ZrVC in Cmmm, No. 65, with the lattice vectors of TiVC; HSE06; density of states within about 0.2 eV of the Fermi level 0.342 states/eV per atom
orthorhombic zirconium molybdate; r2SCAN+D3(BJ)-ATM; mean electronic relative permittivity 3.462; long-wavelength refractive index (mean over directions) 1.861
SrSnS₃ in C2/m, No. 12; GLLB-SC; calculated smallest direct gap 1.718 eV
IrCu₈ in I4/mmm, No. 139, uniaxially strained by +1.5% along [110]; PBEsol; density of states within about 0.2 eV of the Fermi level 0.476 states/eV per atom; energy relative to the unstrained cell 0.757 meV/atom; uniaxial stress, positive in tension 1.308 GPa
AlB₂N₃ in Imm2, No. 44, uniaxially strained by -1.5% along [010]; r2SCAN; calculated band gap 3.70 eV
Hg₂SiSe₄ in I4̄, No. 82; PBEsol; electron effective mass 0.10 m_e
D03 Fe3Ga in Fm-3m, at 2 GPa; LDA; magnetic moment 1.36 μB/atom
Ga2Al2PSb3 in P3m1, on the lattice of Ga2Al2PAs3; r2SCAN; mean distance to the nearest neighbour 2.402 Å; mean distance from the Sb site to its 4 nearest neighbours 2.477 Å
CoNiAg in Imm2, No. 44, with the lattice vectors of CoNiCu; r2SCAN (remark: without LO-TO splitting); highest zone-center phonon 329 cm-1
Ag₂Cu₂TiTe₄ in I4̄2m, No. 121; r2SCAN; volume 26.6 Å³/atom
Rb₄IrO₄ in C2/m, No. 12; r2SCAN (remark: doubtful: two programs disagree under PBEsol); calculated band gap 0.95 eV
K₂PF₅ in I4mm, No. 107; r2SCAN; lowest optical phonon at the zone centre (negative if imaginary) 72.56 cm⁻¹; mean electronic relative permittivity 2.107; long-wavelength refractive index (mean over directions) 1.452; birefringence (extraordinary less ordinary index) -0.045
CuAu₂In in P4/mmm, No. 123; HSE06; density of states within about 0.2 eV of the Fermi level 0.236 states/eV per atom; mean Fermi velocity 13.82 10⁵ m/s
L12 TiCo3 in Pm-3m, -1.2% biaxial strain in the (111) plane; MN15-L (remark: doubtful); density of states within about 0.2 eV of the Fermi level 0.816 states/eV per atom; mean Fermi velocity 2.958 10⁵ m/s; spin polarisation near the Fermi level -88.12 %; largest spin moment on one atom 1.464 μB
MgTaPt₆ in Cmmm, No. 65; PBEsol; longitudinal speed of sound in a polycrystal 4.502 km/s; transverse speed of sound in a polycrystal 2.303 km/s; elastic Debye temperature 309.5 K
KCl₂ in C2/m, No. 12; PET-OMAD-S (machine-learned potential); volume 31.0 Å³/atom
Na₂In₂SeTe₃ in C2, No. 5; r2SCAN; transverse speed of sound in a polycrystal 1.252 km/s; elastic Debye temperature 127.0 K
In₃GaSe₆ in R3, No. 146; optB88-vdW; density of states within about 0.2 eV of the Fermi level 0.158 states/eV per atom
tetradymite (Bi₂Te₂S), [112̄0]–[0001] shear strain: +2.4%; r2SCAN+rVV10; calculated smallest direct gap 0.566 eV [measured: unstrained Bi2Te2S (R-3m): band gap 0.22 eV (polycrystal, from the Seebeck coefficient against temperature)]
Sc₆Ga₂O in Fm3̄m, No. 225; PBEsol (remark: without LO-TO splitting); highest zone-center phonon 476 cm-1
Pd₄SiGe in Imma, No. 74; PBEsol; volume 14.7 Å³/atom
Ta₃WSi₂ in Fmm2, No. 42; r2SCAN; formation energy -0.48 eV/atom
Al₃GaP₂As₂ in Amm2, No. 38, uniaxially strained by -0.8% along [100]; PBEsol; volume 21.5 Å³/atom
RbK₄AgSb₂ in R3̄m, No. 166; HSE06 (remark: without LO-TO splitting); highest zone-center phonon 182 cm-1
lithium bromide in P4₂/mnm, No. 136; HSE06+BSE; refractive index at 589 nm with excitons 1.865 [measured: LiBr (rocksalt, Fm-3m): refractive index 1.78 (single crystal)]
Sr₃SSe₂ in P3̄m1, No. 164, pressurized to 0.5 GPa; r2SCAN (remark: without LO-TO splitting); highest zone-center phonon 238 cm-1
lanthanum niobate in P2/c, No. 13; r2SCAN; static dielectric constant 17.6 [measured: LaNbO4 (C2/c): static permittivity 19.3 (ceramic, microwave frequency)]
magnesium tetraphosphide in P2₁/c, No. 14; WC; calculated smallest direct gap 0.634 eV
TiRhBi in F-43m; vdW-DF; bulk modulus 108 GPa
Ca2IrPt3 in R-3m; SCAN+rVV10; density of states within about 0.2 eV of the Fermi level 0.407 states/eV per atom
CaZn₃SeTe₃ in R3m, No. 160, -0.8% biaxial strain parallel to (0001); HSEsol; calculated smallest direct gap 2.115 eV
Cs₂SrGe₂Se₂S₂ in C2/m, No. 12; mBJ; electron effective mass 0.42 m_e